First-principles data

## TaPt (space group Cmcm)
r²SCAN+rVV10 results
cell volume per atom: 16 Å³/atom

## Al₂ZnW (space group I-4m2)
LDA+SOC results
cell volume per atom: 14 Å³/atom

## GaCuS₂ (space group R-3m)
PET-OMAD-S (machine-learned potential) results
cell volume per atom: 19 Å³/atom
experiment: GaCuS2 (I-42d): volume = 18.75 Å³/atom (diffraction)

## AlGaZnSO₃ (space group P1)
r²SCAN results
cell volume per atom: 14 Å³/atom

## Ga2PAs (space group Pmc21)
HSE results
cell volume per atom: 22 Å³/atom

## SO₂ (space group Aea2), P = 3 GPa
LDA results
cell volume per atom: 13 Å³/atom
experiment: SO2 (Aea2) at ambient pressure: volume = 18.45 Å³/atom (143 K, diffraction)

## Ni₄Ti₂ZrHfGe₄ (space group Pm)
PET-OMat-S (machine-learned potential) results
cell volume per atom: 16 Å³/atom

## Ag₂BrI₃ (space group Pm)
r²SCAN+D3(BJ) results
cell volume per atom: 33 Å³/atom

## Ga₃B₂Sb₅ (space group Imm2)
PET-MAD-S 1.6+D3(BJ) (machine-learned potential) results
cell volume per atom: 24 Å³/atom

## Hf₂S (space group P6₃/mmc)
LDA results
cell volume per atom: 18 Å³/atom

## CdMgTe₂ (space group P-4m2), (001) biaxial strain, ε = -1.5%
r²SCAN results
cell volume per atom: 34 Å³/atom

## ScSbSeTe₂ (space group C2/m)
rVV10 results
cell volume per atom: 31 Å³/atom

## CdK₂Br₃Cl (space group Cm)
r²SCAN results
cell volume per atom: 31 Å³/atom

## Ag8Al (space group I4/mmm), +1.5% biaxial strain in the (110) plane
GFN1-xTB (tight binding) results
cell volume per atom: 19 Å³/atom

## TiMoRu3Co3 (space group P4mm)
r²SCAN results
cell volume per atom: 13 Å³/atom

## AlGa₃Sb₂As₂ (space group Fmm2)
HSE results
cell volume per atom: 26 Å³/atom

## ScGaN2 (space group Pmn21)
r²SCAN results
cell volume per atom: 13 Å³/atom

## Rb2GaScO4 (space group P2/m)
GGA-PBEsol results
cell volume per atom: 14 Å³/atom

## Al₂PtRh (space group P4/mmm)
HSE results
cell volume per atom: 14 Å³/atom

## Zn4S3Se (space group P-4m2), at 16 GPa
Stillinger-Weber (force field) results
cell volume per atom: 18 Å³/atom

## AlCuPdRh (space group F-43m), (111) biaxial strain, ε = +2%
GGA-PBEsol results
cell volume per atom: 13 Å³/atom

## Cu2SnBr6 (space group R-3)
PET-MAD-S 1.6+D3(BJ) (machine-learned potential) results
cell volume per atom: 27 Å³/atom

## Mg2Pd3Sb (space group P-3m1), +1.2% biaxial strain in the (0001) plane
PET-MAD-S 1.6 (machine-learned potential) results
cell volume per atom: 17 Å³/atom

## Ge₂SSe (space group I4₁/amd)
HSE results
cell volume per atom: 21 Å³/atom